Computed values

PET-OMAD-S+D3(BJ) (machine-learned potential) gives Y2Al3In3N8 (space group R-3m) a volume of 11.1 Å³/atom.
GGA-PBEsol predicts that NiZnGa2 (space group P-3m1) has a volume of 15.5 Å³/atom.
r²SCAN+rVV10 gives Ag6GaSn (space group P-6m2) a volume of 17.6 Å³/atom.
r²SCAN+D3(BJ)-ATM gives ordered In0.5Ga0.5Sb (space group Pmn2_1) a volume of 31.5 Å³/atom.
GFN1-xTB (tight binding) predicts that ordered AlAs0.75P0.25 (space group Cm) has a volume of 21.5 Å³/atom.
r²SCAN predicts that Na3BS3 (space group C2/c) has a volume of 20.3 Å³/atom. Experimentally, it has a volume of 20.90 Å³/atom (diffraction).
MACE-MPA-0 (machine-learned potential) predicts that MgZnSi2O6 (space group Cm) has a volume of 9.9 Å³/atom.
PET-OMat-S (machine-learned potential) gives MoCrO4 (space group Cmmm) (remark: not the ground state; doubtful: it relaxed to a cell whose proportions differ from the given one's by over 8%) a volume of 11.0 Å³/atom.
GGA-PBE predicts that D011 NiAl3 has a volume of 14.7 Å³/atom.
PET-OMat-S+D3(BJ) (machine-learned potential) gives Ga2HfMoO8 (space group Cm) a volume of 12.8 Å³/atom.
r²SCAN+rVV10 gives NiSn (space group Pnma) a volume of 16.5 Å³/atom. As measured, NiSn (P63/mmc) has a volume of 18.18 Å³/atom (diffraction).
GGA-PBE predicts that In2Al2P3As (space group Amm2) has a volume of 24.1 Å³/atom.
r²SCAN gives Li4Br3Cl (space group Pm-3m) a volume of 19.8 Å³/atom.
GGA-PBE gives In5P2As2Sb (space group Imm2) a volume of 29.5 Å³/atom.
GGA-PBEsol predicts that Y4AlGaN6 (space group R3) has a volume of 15.0 Å³/atom.
GGA-PBEsol predicts that ordered Si0.5Ge0.5 (space group Pmma) has a volume of 21.4 Å³/atom.
GGA-PBEsol gives YTaO4 (space group P2_1) a volume of 11.7 Å³/atom. As measured, YTaO4 (P2/c) has a volume of 12.25 Å³/atom (diffraction).
r²SCAN+rVV10 gives Sn2SiGeO8 (space group Immm) a volume of 10.2 Å³/atom.
PET-OMat-S (machine-learned potential) predicts that ZrGa3 (space group I4/mmm) has a volume of 17.6 Å³/atom. In the lab, ZrGa3 (I4/mmm) shows a volume of 17.21 Å³/atom (diffraction).
GGA-PBE gives NbIrGe (space group Pnma) a volume of 15.8 Å³/atom. Experimentally, it has a volume of 15.52 Å³/atom (diffraction).
MACE-MPA-0 (machine-learned potential) gives ordered In0.5Ga0.5N (space group Cm) a volume of 13.8 Å³/atom.
r²SCAN predicts that TlGaTe2 (space group I4/mcm) has a volume of 31.8 Å³/atom. Experiment gives it a volume of 30.48 Å³/atom (diffraction).
GGA-PBEsol gives Mn5Pt3Ni4 (space group Pm) (remark: not the ground state) a volume of 12.5 Å³/atom.
r²SCAN+D3(BJ) gives HfSn2S2Se4 (space group Cm) a volume of 25.1 Å³/atom.